Within PET-OMat-S (machine-learned potential), ordered InSb₀.₆As₀.₄ (I4̄m2) (biaxially strained by -1.5% in the (001) plane) is found to have an energy relative to the unstrained cell of 2.794 meV/atom and a mean in-plane stress, positive in tension of -0.877 GPa. ordered CuIn₀.₅Ga₀.₅O₂ (P6̄m2) (uniaxial [0001] strain of +1.5%) was studied in DFT-PBE, where its lowest optical phonon at the zone centre (negative if imaginary) equals 29.42 cm⁻¹. GaInO₃ (P6₃/mmc) was studied in DFT-r2SCAN (remark: without LO-TO splitting), where its highest zone-center phonon equals 674 cm-1. Within PET-OMat-S (machine-learned potential), IrCu (P6̄m2) (remark: without LO-TO splitting) is found to have a highest zone-center phonon of 233 cm-1. ordered CsBr₀.₅I₀.₅ (P4/mmm) was studied in DFT-PBE, where its formation energy equals -1.77 eV/atom. Within DFT-PBE, LaFeAl₂O₆ (P4/mmm) is found to have a volume of 10.4 Å³/atom. Within MACE-MPA-0 (machine-learned potential), Sc₅GaN₆ (P3̄m1) is found to have an elastic constant C44 of 121.0 GPa, a Poisson's ratio (Hill average) of 0.220, a longitudinal speed of sound in a polycrystal of 9.020 km/s, a transverse speed of sound in a polycrystal of 5.404 km/s and an elastic Debye temperature of 796.4 K. manganese telluride (R3̄m) was studied in PBE0, where its largest spin moment on one atom equals 4.499 μB. In the lab, MnTe (hexagonal NiAs type, P63/mmc) shows an ordered moment of 4.8 μB (for Mn, neutron diffraction). Within MACE-MPA-0 (machine-learned potential), Mn₆RuPd (P6̄m2) is found to have an elastic constant C44 of 57.01 GPa. A two-dimensional (2D) nanosheet of antimony telluride was studied in DFT (LDA), where its lowest optical phonon at the zone centre (negative if imaginary) equals 49.98 cm⁻¹. Hf3MoSi4 (Pm) was studied in PET-OMat-S (machine-learned potential), where its volume equals 16.3 Å³/atom. Within DFT-r2SCAN, o-hafnium oxide (Pca2₁) is found to have a calculated smallest direct gap of 5.166 eV. In the lab, HfO2 (phase not stated) shows a smallest direct gap of 5.9 eV. A-lanthanum oxide (biaxially strained by +1.5% in the (0001) plane) was studied in r²SCANh+D4, where its calculated smallest direct gap equals 5.197 eV. Experimentally, La2O3 (C-form, Ia-3) has an optical gap of 5.6 eV (film, onset of strong absorption, UV absorption edge). Within MACE-MPA-0+D3(BJ) (machine-learned potential), InScO3 (P3m1) (remark: without LO-TO splitting) is found to have a highest zone-center phonon of 623 cm-1. K₂OsMoO₆ (P4/mmm) was studied in AM05, where its calculated band gap equals 0.00 eV. Within DFT-PBEsol, TiSnSe₄ (Imma) (biaxially strained by -2.25% in the (001) plane) is found to have a lattice constant a of 6.856 Å, a lattice constant b of 7.508 Å, a lattice constant c of 10.93 Å, a density of 5.698 g/cm³, a mean distance to the nearest neighbour of 2.576 Å and a shortest distance from Sn to its first shell of neighbours of 2.678 Å. SnSi₂O₆ (C2) (uniaxial [001] strain of +1%) was studied in rigid-ion Morse (force field), where its energy relative to the unstrained cell equals 0.235 meV/atom and its uniaxial stress, positive in tension equals 0.516 GPa. Within DFT-PBEsol, Heusler TiCo₂Sn is found to have a formation energy of -0.43 eV/atom. When TiCo2Sn (Fm-3m) is measured, the formation enthalpy is -154 kJ/mol (powder, 298 K, high-temperature direct synthesis calorimetry). WZrSe2Te2 (P3m1) (on the lattice of WMoSe2Te2) was studied in DFT-HSE06, where its calculated band gap equals 0.00 eV. ordered Hf₀.₂Zr₀.₈O₂ (I4/mmm) (biaxially strained by -0.75% in the (001) plane) was studied in DFT-PBEsol, where its calculated smallest direct gap equals 3.580 eV. ordered TiS₀.₅Se₁.₅ (P3̄m1) (P3̄m1-ordered, unlike-pair fraction 25%) was studied in vdW-DF-C09, where its density of states within about 0.4 eV of the Fermi level equals 0.300 states/eV per atom and its energy relative to the P3m1 order equals 0.108 meV/atom. A two-dimensional (2D) nanosheet of SnZnO₂ was studied in DFT-PBEsol (remark: doubtful), where its ionization potential equals 6.69 eV. BaSrHf2O6 (P4/mmm) (+2% biaxial strain in the (001) plane, other dimensions held) was studied in HSE06@PBE, where its calculated smallest direct gap equals 5.561 eV. A two-dimensional (2D) nanosheet of WVS₄ (biaxial in-plane strain ε = -1.5%) was studied in DFT-r2SCAN, where its density of states within about 0.2 eV of the Fermi level equals 0.472 states/eV per atom. InGaAlSb3 (P3m1) was studied in DFT-PBE (remark: doubtful), where its elastic constant C44 equals 21.89 GPa, its Poisson's ratio (Hill average) equals 0.272, its Vickers hardness (empirical estimate) equals 3.433 GPa, its longitudinal speed of sound in a polycrystal equals 3.843 km/s, its transverse speed of sound in a polycrystal equals 2.151 km/s and its elastic Debye temperature equals 223.4 K. NaTaO3 (R-3) was studied in RPBE, where its volume equals 13.8 Å³/atom. Experimentally, NaTaO3 (Pnma) has a volume of 11.74 Å³/atom (diffraction). Within DFT-PBE, RuV₂NbO₈ (Cm) (uniaxial [001] strain of +1.5%) is found to have a density of states within about 0.4 eV of the Fermi level of 0.330 states/eV per atom, a spin polarisation near the Fermi level of 49.83 % and a largest spin moment on one atom of 0.813 μB. TiAlN₂ (P4/mmm) was studied in DFT-PBEsol, where its elastic Debye temperature equals 1020 K. Cs3NbO8 (I-42m) was studied in DFT-PBEsol, where its volume equals 18.7 Å³/atom. Within DFT-PBEsol, La₅LuO₉ (R3) is found to have a calculated band gap of 3.87 eV. Within revPBE+U, alpha-sodium manganese dioxide (C2/m) (remark: not the ground state) is found to have a magnetic moment of 1.00 μB/atom. Within DFT-PBEsol, β-silicon nitride (+4.5% shear, axes [112̄0] and [11̄00]) is found to have an electron effective mass of 0.50 m_e. Experimentally, Si3N4 (amorphous) has an electron mass of 0.5 m_e (film, approximate value).